Computed values

## AgAlS2 [Pna21], (010) surface, 3.9 Å film
HISS results
calculated bandgap energy: 4.35 eV
measured: bulk AgAlS2 (I-42d): band gap 3.13 eV (single crystal, room-temperature gap)

## Al₃GaInP₅ [No. 44]
optB88-vdW results
calculated bandgap energy: 1.66 eV

## CdZn3Se3Te [P3m1], (11-20) surface, 8.2 Å film
DFT-PBEsol results
calculated bandgap energy: 1.68 eV

## ZrNi2Sn [P63/mmc], (10-10) surface, 3.7 Å film
hybrid DFT (HSE06) results
calculated bandgap energy: 0.00 eV
measured: bulk ZrNi2Sn (Heusler, Fm-3m): band gap 0 eV (a metal, no gap)

## Ti$_{2}$CoIn [C2/m]
WC results
calculated bandgap energy: 0.00 eV

## Cd$_{2}$MgO$_{3}$ [Cmc2$_{1}$]
revTPSS results
calculated bandgap energy: 0.84 eV

## (001)-oriented monoclinic GeO$_{2}$ surface, 9.6 Å thick film
DFT-PBEsol results
calculated bandgap energy: 2.06 eV
measured: bulk GeO2 (rutile, P42/mnm): band gap 4.68 eV (10 K, optical absorption)

## CaYS$_{2}$, (110) slab, slab thickness ca. 11 Å, Miller indices {100} in the underlying cubic lattice, Ba substitution at the outermost Ca positions
DFT-PBEsol results
calculated bandgap energy: 0.00 eV